{"formula": "AgCoIn2Bi2", "sg": "F222", "xc": "DFT (PBEsol)", "DOS within ~0.2 eV of E_F [states/eV per atom]": 0.626, "spin polarization near E_F [%]": -22.63, "Hill-averaged shear modulus G_H [GPa]": 24.49, "E_Hill [GPa]": 66.28, "largest on-site spin moment [μ_B]": 0.507, "Poisson's ratio from the Hill-averaged bulk and shear moduli": 0.353}
{"formula": "intermetallic BaAu2Al3", "sg": "P6/mmm, No. 191", "xc": "BLYP", "DOS within ~0.2 eV of E_F [states/eV per atom]": 0.419}
{"formula": "hexagonal CoGeMn", "case": "+2.4% biaxial (10-10) strain at constant perpendicular cell length", "xc": "DFT (r2SCAN)", "DOS within ~0.2 eV of E_F [states/eV per atom]": 0.375, "spin polarization near E_F [%]": 1.13, "largest on-site spin moment [μ_B]": 3.745, "strain-induced change in total energy [meV per atom]": 13.71, "average of the two in-plane principal stresses (tension taken as positive) [GPa]": 6.832, "experimental value": "CoGeMn (hexagonal Ni2In-type, P63/mmc): ordered moment = 2.4 μB (for Mn, NMR)"}
{"formula": "vanadium hafnium niobium carbide VHf2NbC4", "sg": "Pmmm, No. 47", "xc": "rSCAN", "DOS within ~0.2 eV of E_F [states/eV per atom]": 0.377}
{"formula": "zirconium arsenide Zr2As", "sg": "I4/mmm, No. 139", "case": "at the lattice parameters of Ti2As", "xc": "DFT (LDA)", "DOS within ~0.2 eV of E_F [states/eV per atom]": 0.480}
{"formula": "BaCu2InSn", "sg": "I-4m2", "xc": "hybrid DFT (HSE06)", "DOS within ~0.2 eV of E_F [states/eV per atom]": 0.476}
{"formula": "NbMo3", "sg": "Immm", "case": "at 8 GPa", "xc": "DFT (r2SCAN)", "DOS within ~0.2 eV of E_F [states/eV per atom]": 0.470, "⟨v_F⟩ [10⁵ m/s]": 7.800}
{"formula": "intermetallic Pt4AgTiCu4", "sg": "Pmmm, No. 47", "case": "pressurized to 10 GPa", "xc": "OFR2", "DOS within ~0.2 eV of E_F [states/eV per atom]": 0.487}
{"formula": "CaNPZn", "sg": "P4/nmm, No. 129", "case": "at the lattice parameters of CaNiPN", "xc": "HSE03", "DOS within ~0.2 eV of E_F [states/eV per atom]": 0.111}
{"formula": "S2Se4V2W", "sg": "Cm, No. 8", "xc": "DFT (PBEsol)", "DOS within ~0.2 eV of E_F [states/eV per atom]": 0.441, "spin polarization near E_F [%]": 2.91, "largest on-site spin moment [μ_B]": 0.925}
{"formula": "palladium nickel indium antimonide PdNi2InSb", "sg": "P3m1, No. 156", "case": "pressurized to 10 GPa", "xc": "mBEEF", "DOS within ~0.2 eV of E_F [states/eV per atom]": 0.451}
{"formula": "intermetallic PdAuIn2", "sg": "P-3m1, No. 164", "case": "-3% (0001) biaxial strain", "xc": "DFT (LDA)", "DOS within ~0.2 eV of E_F [states/eV per atom]": 0.498, "⟨v_F⟩ [10⁵ m/s]": 7.991, "strain-induced change in total energy [meV per atom]": 15.88, "average of the two in-plane principal stresses (tension taken as positive) [GPa]": -3.309}
{"formula": "CGe2PbSi2", "sg": "P3m1, No. 156", "case": "+1% (11-20) biaxial strain", "xc": "WC", "DOS within ~0.2 eV of E_F [states/eV per atom]": 0.063, "strain-induced change in total energy [meV per atom]": 2.235, "average of the two in-plane principal stresses (tension taken as positive) [GPa]": 1.667}
{"formula": "scandium aluminum nitride Sc3AlN", "sg": "P6_3/mmc, No. 194", "xc": "DFT (LDA)", "DOS within ~0.2 eV of E_F [states/eV per atom]": 0.817}
{"formula": "intermetallic TiPd3", "sg": "I4/mmm, No. 139", "xc": "hybrid DFT (HSE06)", "DOS within ~0.2 eV of E_F [states/eV per atom]": 0.297, "⟨v_F⟩ [10⁵ m/s]": 5.517}
{"formula": "ordered Ir2Ge0.5Si0.5", "sg": "P4/mmm, No. 123", "case": "at the lattice parameters of Ni4GeSi", "xc": "MS-PBEl", "DOS within ~0.2 eV of E_F [states/eV per atom]": 0.601}
{"formula": "strontium lutetium antimonide SrLuSb", "sg": "I4/mmm, No. 139", "xc": "hybrid DFT (HSE06)", "DOS within ~0.2 eV of E_F [states/eV per atom]": 0.900, "Hill-averaged shear modulus G_H [GPa]": 27.18, "E_Hill [GPa]": 67.70, "elastic stiffness c11 [GPa]": 78.84, "elastic stiffness c12 [GPa]": 32.46, "elastic stiffness c13 [GPa]": 20.43}
{"formula": "Fe2CuAl3", "sg": "P4/mmm", "case": "+1.5% uniaxial strain along [110], other dimensions held", "xc": "DFT (r2SCAN)", "remark": "doubtful: the cells may be in different spin or electronic states, so their differences needn't come from the stated change", "DOS within ~0.2 eV of E_F [states/eV per atom]": 0.700, "spin polarization near E_F [%]": -59.82, "largest on-site spin moment [μ_B]": 1.945, "strain-induced change in total energy [meV per atom]": 13.72, "uniaxial stress (+ tensile, − compressive) [GPa]": -4.848}
{"formula": "AlB2-type B2Ta", "case": "+2.4% (10-10) biaxial strain", "xc": "SCAN", "DOS within ~0.2 eV of E_F [states/eV per atom]": 0.346, "⟨v_F⟩ [10⁵ m/s]": 8.679, "strain-induced change in total energy [meV per atom]": 20.14, "average of the two in-plane principal stresses (tension taken as positive) [GPa]": 14.42}
{"formula": "ZrNbAl6", "sg": "C2/m", "xc": "DFT (PBEsol)", "DOS within ~0.2 eV of E_F [states/eV per atom]": 0.289, "Hill-averaged shear modulus G_H [GPa]": 97.96, "E_Hill [GPa]": 231.1, "Poisson's ratio from the Hill-averaged bulk and shear moduli": 0.179, "v_L (polycrystal) [km s⁻¹]": 7.576, "shear sound speed (polycrystalline) [km s⁻¹]": 4.735}
{"formula": "ordered Hf0.5Zr0.5B2", "sg": "Immm, No. 71", "xc": "BEEF-vdW", "DOS within ~0.2 eV of E_F [states/eV per atom]": 0.105}
{"formula": "intermetallic Ti2Rh2Co3Ni", "sg": "Fmmm, No. 69", "case": "uniaxially strained by -1.2% along [001]", "xc": "mBEEF", "DOS within ~0.2 eV of E_F [states/eV per atom]": 0.748}
{"formula": "AuBiOTe", "sg": "Cmme", "xc": "WC", "DOS within ~0.2 eV of E_F [states/eV per atom]": 0.030}
{"formula": "V4ZnGeC2", "sg": "P-6m2", "xc": "DFT (r2SCAN)", "DOS within ~0.2 eV of E_F [states/eV per atom]": 0.570}
{"formula": "Ba2MgInZn2Ga4", "sg": "C222", "case": "-1% biaxial strain in the (001) plane", "xc": "DFT (r2SCAN)", "remark": "doubtful", "DOS within ~0.2 eV of E_F [states/eV per atom]": 0.401}
{"formula": "strontium palladium antimonide SrPdSb", "sg": "P-6m2, No. 187", "case": "uniaxially strained by +3% along [1-100]", "xc": "hybrid DFT (HSE06)", "DOS within ~0.2 eV of E_F [states/eV per atom]": 0.471, "⟨v_F⟩ [10⁵ m/s]": 6.303, "strain-induced change in total energy [meV per atom]": 2.753, "uniaxial stress (+ tensile, − compressive) [GPa]": 1.202}
{"formula": "lanthanum osmium silicide LaOsSi3", "sg": "I4mm, No. 107", "case": "-1% (001) biaxial strain", "xc": "SCAN+rVV10", "DOS within ~0.2 eV of E_F [states/eV per atom]": 0.344, "strain-induced change in total energy [meV per atom]": 2.637, "average of the two in-plane principal stresses (tension taken as positive) [GPa]": -2.366}
{"formula": "intermetallic Nb5In", "sg": "P4/mmm, No. 123", "xc": "optB88-vdW", "DOS within ~0.2 eV of E_F [states/eV per atom]": 0.818}
{"formula": "barium calcium lanthanum antimonide Ba2CaLaSb2", "sg": "P-4m2, No. 115", "case": "at the lattice parameters of Ba2CaScSb2", "xc": "DFT (r2SCAN)", "remark": "doubtful: the average over energy may be far from the value at the Fermi level itself, and can even change the other way", "DOS within ~0.2 eV of E_F [states/eV per atom]": 1.359}
{"formula": "barium silicide BaSi2", "sg": "P6_3mc, No. 186", "xc": "SOGGA", "DOS within ~0.2 eV of E_F [states/eV per atom]": 0.221}
{"formula": "intermetallic Ti3Mo2Rh", "sg": "P4/mmm, No. 123", "xc": "SG4", "DOS within ~0.2 eV of E_F [states/eV per atom]": 0.974}
{"formula": "Ca2InGaN2", "sg": "P4mm", "case": "at 9 GPa", "xc": "vdW-DF3-opt1", "DOS within ~0.2 eV of E_F [states/eV per atom]": 0.136}